DFT results

Formula & Symmetry & Case & experimental value & Functional & Calculated band-gap energy [eV] \\
\hline
hexagonal Na$_{2}$NiCuAs$_{2}$ & P$\bar{6}$m2 & - & - & GGA-PBEsol & 0.0 \\
Na4NpO5 & I4/m & - & - & HSE & 4.0 \\
hexagonal CsBrCl$_{2}$ (cesium bromodichloride) & P6$_{3}$/mmc & - & - & r²SCAN & 2.9 \\
rock salt mercury(II) selenide & - & started as rocksalt & HgSe (F-43m): band gap 0.0 eV (zero-gap material) & DFT-LDA & 0.0 \\
tetragonal HfTiN & P4/nmm & on the lattice of HfCrN & - & DFT-LDA & 0.0 \\
CoNi3Sn2 & P-3m1 & -1.2% biaxial strain in the (0001) plane & - & HSE & 0.0 \\
tetragonal SiO$_{2}$ (silicon(IV) oxide) & I4$_{1}$/amd & started as I41/amd & SiO2 (amorphous, fused silica): band gap 9.0 eV (298 K) & r2SCAN+D3(BJ)-ATM & 6.5 \\
Hf2SrBaO6 & P4/mmm & - & - & r2SCAN+rVV10 & 4.2 \\
Sr2Ni6Sn & C2/m & -0.5% uniaxial strain along [100] & - & GGA-PBEsol & 0.0 \\
trigonal Co$_{2}$AuCuSn$_{4}$ & P$\bar{3}$m1 & - & - & r²SCAN & 0.0 \\
monoclinic C$_{4}$H$_{6}$ & C2/m & -2.25% biaxial strain in the (001) plane, other dimensions held & - & HISS & 6.6 \\
Fe4CoNi15 & P4/mmm & -3% uniaxial strain along [110] & - & optPBE-vdW & 0.0 \\
trigonal Ga$_{7}$AlTe$_{3}$Se$_{5}$ & P3m1 & -0.75% biaxial strain in the (0001) plane & - & HSE06+D3(BJ) & 1.4 \\
rhombohedral Pb$_{2}$Mg$_{5}$S$_{4}$Se$_{3}$ & R3m & on the lattice of Hg2Mg5S4Se3 & - & HSE & 1.6 \\
CuAg3C4N4S4 & P1 & - & - & HSE & 3.3 \\
rhombohedral WCo$_{3}$Si$_{4}$ & R3 & - & - & MS-PBEl & 0.0 \\
tetragonal Hf$_{5}$TiRh$_{4}$ & P4/mmm & - & - & r²SCAN & 0.0 \\
L12 TiCo$_{3}$ & - & -3% biaxial strain in the (110) plane & - & GGA-PBEsol & 0.0 \\
C7H6P2 & P21 & - & - & HSE06+D3 & 3.1 \\
tetragonal Al$_{2}$AsBi & I$\bar{4}$2d & - & - & HSE & 1.3 \\
orthorhombic MgZn$_{4}$O$_{5}$ & Immm & +2% biaxial strain in the (001) plane & Mg0.2Zn0.8O (wurtzite, P63mc): band gap 3.58 eV (film, 300 K, UV-Vis transmittance and reflectance) & HSE & 2.9 \\
monoclinic MgBe$_{3}$Ge$_{4}$P$_{8}$ & C2 & - & - & HSE & 1.8 \\
tetragonal Ba$_{2}$Al$_{2}$O$_{5}$ & P4/mmm & - & - & HSE & 2.7 \\
orthorhombic CSe$_{2}$ (carbon diselenide) & Cmce & - & - & r2SCAN+D3(BJ) & 2.1 \\